## CrNaO4Ti (#11)
r2SCAN results
V/N: 12.0 Å³/atom

## RbLuO2 (R-3m)
r2SCAN results
V/N: 16.2 Å³/atom
lab value: volume 15.98 Å³/atom (diffraction)